PBEsol predicts that the (010) surface of GaAlAs2 (space group Cm) (4.0 Å film) has a calculated E_g^dir of 1.895 eV.
TPSS gives AlInCdO4 (space group R3m, #160) a calculated E_g^dir of 1.108 eV.
PBEsol gives ordered Ga0.5Al0.5Sb(11-20) (space group P3m1, #156) (6.5 Å thin film) a calculated E_g^dir of 0.849 eV.
HSE06@PBE predicts that Al3PAs2 (space group I-4m2, #119) has a calculated E_g^dir of 2.506 eV.
PBE predicts that Cd3SSeTe(100) (space group Imm2, #44) (6.6 Å thin film) has a calculated E_g^dir of 1.220 eV.
HSE06@PBE gives a (010) film of Al2GaP3 (thickness ≈ 12 Å, indexed as {110} in the underlying cubic cell, As substituted for the outermost P) a calculated E_g^dir of 2.300 eV.
rev-vdW-DF2 predicts that alpha-GeSe (space group Pnma) has a calculated E_g^dir of 0.832 eV. Measurements on it find a smallest direct gap of 1.21 eV (orthorhombic layered, 300 K, photoreflectance).
HSE06@PBE gives AlBN2(010) (space group Cm, #8) (5.4 Å thin film) a calculated E_g^dir of 3.447 eV.
WC predicts that β-HgS(110) (space group F-43m, #216) (12.5 Å thin film) has a calculated E_g^dir of 0.642 eV. Measurements on HgS (F-43m) find an optical gap of 0.54 eV (film, absorption edge from transmission and reflection).
PBE+D3(BJ) predicts that a sheet of ordered GaTe0.5Se0.5 (space group Cm, #8) (2-layer-thick film) has a calculated E_g^dir of 1.360 eV. Experimentally, GaTe0.5Se0.5 (alloy, monoclinic, C2/m) has a band gap of 1.8 eV (nanostructure, photoluminescence).
HSE06@PBE predicts that Bi3SbSeTe5 (space group Cm, #8) has a calculated E_g^dir of 0.878 eV.
SCAN gives the (11-20) surface of GaBAs2 (space group R3m) (7.4 Å film) a calculated E_g^dir of 1.256 eV.